Q: What does DFT (r2SCAN) give for W4Nb2C3Si3 (space group P3m1)?
A: The formation enthalpy is -0.13 eV atom⁻¹.

Task: estimate the AM05 result for Na2LuScSeS3 (space group Pm, No. 6).
Answer: formation enthalpy -1.83 eV atom⁻¹

Q: What does WC give for SrSnO2 (space group Pmmn)?
A: The volume is 20.4 A^3/atom.

Q: What does DFT (r2SCAN) give for half-Heusler ZrPdSn (remark: without LO-TO splitting)?
A: The maximum zone-center phonon frequency (no LO-TO splitting) is 196 cm-1.

Task: estimate the HSE03+SOC result for Nb3Rh (space group Pm-3n, No. 223).
Answer: volume 16.9 A^3/atom
In experiments on it, the volume is 16.73 Å³/atom (diffraction).

Task: estimate the DFT (r2SCAN) result for Mo2BGe (space group P63/mmc, No. 194).
Answer: volume 13.5 A^3/atom

Q: What does vdW-DF2 give for LiZn2GaSe4 (space group I-42m, No. 121)?
A: The effective mass of electrons is 0.12 m_e.

Q: What does r2SCAN+D3(BJ) give for C4O6 (space group P21/c, No. 14) (at a pressure of 8 GPa)?
A: The volume is 8.8 A^3/atom.

Task: estimate the MACE-MPA-0 (machine-learned potential) result for BaSr2Mg (space group P4/mmm).
Answer: frequency of the lowest Γ-point optical mode (negative values denote imaginary frequencies) 50.35 cm-1

Q: What does hybrid DFT (HSE06) give for Rb2NaP (space group P63/mmc, No. 194) ((0001) biaxial strain, ε = -0.75%)?
A: The theoretical Eg (direct) is 0.834 eV, the strain energy is 0.400 meV atom⁻¹ and the mean in-plane stress (negative in compression) is -0.253 GPa.

Task: estimate the DFT (r2SCAN) result for Nb2InC MAX phase.
Answer: volume 15.8 A^3/atom

Q: What does r2SCAN+D3(BJ) give for 2H-SnS2?
A: The length of lattice vector a is 3.659 Å, the c lattice constant is 5.955 Å, the crystallographic density Dx is 4.397 g cm⁻³, the avg. NN distance rNN is 2.569 Å and the average distance d_avg from Sn to the 6 nearest atoms is 2.569 Å.
As measured, it has a = 3.65, c = 5.89 Å (CdI2 type) and a density of 4.5 g/cm³ (hexagonal).

Task: estimate the DFT (LDA) result for TiPdTe4 (space group P-3m1, No. 164) (at the lattice parameters of PtPdTe4).
Answer: largest atomic spin magnetic moment 0.016 μB

Task: estimate the HSE12s result for Cs3KAg4O4 (space group P1).
Answer: theoretical energy band gap 2.67 eV

Task: estimate the HSEsol result for YCo3B2 (space group P6/mmm, No. 191) (at a pressure of 20 GPa).
Answer: frequency of the lowest Γ-point optical mode (negative values denote imaginary frequencies) 187.3 cm-1

Q: What does HSEsol give for GdCuOSe (space group P4/nmm, No. 129)?
A: The frequency of the lowest Γ-point optical mode (negative values denote imaginary frequencies) is 59.81 cm-1.